First-principles data

trigonal CuNiCo4(11-20) surface (P3m1, trigonal), 6.1 Å film
functional: HSE06
remark: doubtful: the run may have ended in a false, metastable or unconverged electronic or spin state
work function: 4.31 eV

tetragonal InZr4Ge (P4/mcc, tetragonal)
functional: PBEsol
elastic constant C33: 209.9 GPa
elastic constant C44: 88.60 GPa
Poisson's ratio (Hill average): 0.258

cubic Al2CuNi (Fm-3m, cubic), substitutional Zn impurity at the Cu site (ZnCu), 1 in 8
functional: PBEsol
density of states within about 0.4 eV of the Fermi level: 0.233 states/eV per atom

orthorhombic potassium trifluoroargentate(II) (Pnma, orthorhombic)
functional: PET-MAD-S 1.6 (machine-learned potential)
volume: 15.9 Å³/atom
measured: volume 16.09 Å³/atom (293 K, diffraction)

trigonal Sn5Ge10Si (P3m1, trigonal), neutral Ge-site vacancy (VGe) (site 8 of 10), 48-atom cell
functional: HSE06
remark: doubtful: the moment doesn't fit the electron count, so bands are partly filled on this k-mesh
calculated gap between filled and empty levels: 0.000 eV
net spin moment of the cell: 1 μB
largest spin moment on one atom: 0.195 μB

rhombohedral Al10Ba7 (R-3m, rhombohedral), substitutional Zn impurity at the Al site (ZnAl) (site 2 of 3), 1 in 20
functional: PET-OMAD-S (machine-learned potential)
substitution energy: 0.11 eV

Ta5Mo3 (P4/mmm)
functional: EAM (force field)
bulk modulus: 210 GPa

monoclinic SnPbSSe (P21/m, monoclinic), neutral S antisite on the Pb site (SPb), 32-atom cell, from the pure elements
functional: PBEsol
formation energy: 2.27 eV

monoclinic SnGaFe12 (P2/m, monoclinic)
functional: r²SCAN
volume: 12.4 Å³/atom

Pd3Mo2, (001) surface slab, about 10 Å thick ({100} on the underlying cubic axes), with Ni for the outermost Pd
functional: PBEsol
density of states within about 0.2 eV of the Fermi level: 1.112 states/eV per atom

tetragonal Al2BaTe4(100) surface (P4/nbm, tetragonal), 16.9 Å film
functional: BLYP+D3
ionization potential: 5.09 eV

hexagonal HfBe2(11-20) surface (P6/mmm, hexagonal), 3.8 Å film
functional: LDA
work function: 4.34 eV

hexagonal InHf4MgC2 (P-6m2, hexagonal), substitutional Cd impurity at the In site (CdIn), 1 in 4
functional: r²SCAN
substitution energy: 0.72 eV

tetragonal Ru2ScGe2 (I4/mmm, tetragonal), neutral Ge self-interstitial (Ge_i), 25-atom cell
functional: r²SCAN
density of states within about 0.4 eV of the Fermi level: 0.449 states/eV per atom

tr6-calcium disilicide(11-20) surface, 3.9 Å film
functional: r²SCAN
mean distance to the nearest neighbour: 2.507 Å
distance between the film's outermost nuclei: 2.100 Å
shortest distance between two atoms: 2.258 Å

tetragonal Zn4Au5Ge(110) surface (P4/mmm, tetragonal), 9.1 Å film
functional: PBEsol
calculated band gap: 0.00 eV

tetragonal Ga2SiTe (I-42d, tetragonal)
functional: PBEsol
elastic constant C33: 88.88 GPa
elastic constant C44: 39.49 GPa
highest zone-centre vibration of the computed cell: 405.8 cm⁻¹
Poisson's ratio (Hill average): 0.266
longitudinal speed of sound in a polycrystal: 4.561 km/s
transverse speed of sound in a polycrystal: 2.575 km/s

trigonal TaZrHf3S10 (P3m1, trigonal)
functional: rVV10
lattice constant a: 3.625 Å
lattice constant c: 29.29 Å

zircon lutetium orthovanadate, substitutional Pb impurity at the Lu site (Pb_Lu), 1 in 6
functional: HSE06
calculated widest gap near the Fermi level: 2.309 eV
calculated gap between filled and empty levels: 0.000 eV
measured: undoped LuVO4 (I41/amd): band gap 3.76 eV (optical absorption)

Ta5Sn, (010) film, about 14 Å thick ({110} on the underlying cubic axes), with V for the outermost Ta
functional: HSE06
magnetic moment: 0.87 μB/atom

tetragonal InRhHf4(110) surface (P4/mmm, tetragonal), 9.1 Å film
functional: r²SCAN
mean distance to the nearest neighbour: 2.856 Å
distance between the film's outermost nuclei: 7.499 Å
shortest distance between two atoms: 2.670 Å

zirconium tritelluride, neutral Te-site vacancy (VTe) (next to 4 Zr) in a sheet, 32-atom cell, Te-rich
functional: PET-MAD-S 1.6 (machine-learned potential)
formation energy: 1.66 eV

monoclinic PbLaO2Cl (P21/m, monoclinic), substitutional Zr impurity at the La site (ZrLa), 1 in 6
functional: r²SCAN
lattice constant a: 6.767 Å
lattice constant b: 4.058 Å
lattice constant c: 8.502 Å
mean distance from the doped site to its 4 nearest neighbours: 2.064 Å
change in volume per atom: -2.068 %

CaCo2B2N (I4/mmm), (100) surface, 6.9 Å film
functional: PBEsol+DMFT
largest lasting moment of a d shell in the paramagnet: 0.655 μB
largest instantaneous moment of a d shell: 1.487 μB
mass enhancement of the quasiparticles: 1.912